| formula | symmetry | system | expt. | functional | remark | result |
|---|---|---|---|---|---|---|
| LuO4Ta | Cmc21, #36 | using the LaTaO4 cell parameters | - | HSE | - | theoretical band-gap energy 4.91 eV |
| Ga5H9 | I4mm, #107 | 0.5 GPa | - | HSE06+D3 | - | theoretical band-gap energy 3.19 eV |
| Ag2Cl6Zr | R-3, #148 | - | - | r²SCAN+D3(BJ) | doubtful | hole effective mass mh* harmonically averaged over directions 2.213 m₀ |
| BiGeLiTe3 | P3m1, #156 | - | - | GGA-PBEsol | - | volume per atom 27.7 Å³ per atom |
| B2Ir3Pu | P6/mmm, #191 | - | - | GGA-PBEsol | - | volume per atom 13.2 Å³ per atom |
| EuCu2Si2 | I4/mmm | - | - | PBEsol+SOC | - | total magnetic moment per atom 1.32 μ_B/atom |
| TiTaFeRh | F-43m | - | - | r²SCAN+rVV10 | - | volume per atom 14.6 Å³ per atom |
| PdCuSn4 | P4/mmm | -0.75% uniaxial strain along [001] | - | PET-OMat-S (machine-learned potential) | - | volume per atom 23.1 Å³ per atom |
| Hg4MgSe7Zn2 | Imm2, #44 | - | - | SG4 | - | theoretical band-gap energy 0.00 eV |
| Hg2SSe | P3m1, #156 | - | - | Stillinger-Weber (force field) | without LO-TO splitting | maximum zone-center phonon frequency (no LO-TO splitting) 339 1/cm |
| Ag2CuLi3 | Amm2, #38 | -3% (001) biaxial strain, out-of-plane dimension fixed | - | r²SCAN | - | density of electronic states g(E) within roughly 0.2 eV on either side of the Fermi level 0.296 states/eV per atom; strain energy per atom 10.44 meV/atom; mean in-plane stress σ∥ (positive = tensile) -3.954 GPa |
| ZnS | P3m1 | - | volume = 19.78 Å³/atom (diffraction) | PET-MAD-S 1.6 (machine-learned potential) | - | volume per atom 19.6 Å³ per atom |
| L10 AuFe | - | - | - | EAM (force field) | - | elastic constant C44 66.20 GPa; ν_VRH 0.367; longitudinal acoustic velocity (polycrystalline average) 3.856 km/s; polycrystalline shear wave velocity 1.770 km/s; θD from elastic constants 245.3 K |
| AsPU | P4/nmm, #129 | - | - | GGA-PBEsol | - | wavenumber of the lowest-lying optical phonon at the Brillouin zone centre (negative if imaginary) 73.64 1/cm |
| GaKPbS4 | I-4, #82 | - | - | BEEF-vdW | - | CBM effective mass 0.84 m₀ |
| FeNiSb | P-62m | - | FeNiSb (C1_b half-Heusler, F-43m): saturation moment per atom = 0.787 μB | WC | not the ground state | total magnetic moment per atom 0.68 μ_B/atom |